Benchmark for C12H8F2OS (P-1)

### Volume
| source | value | notes |
|---|---|---|
| r²SCAN+rVV10 | 9.89 Å³/atom | calculated |
| experiment | 10.34 Å³/atom | 150 K, diffraction |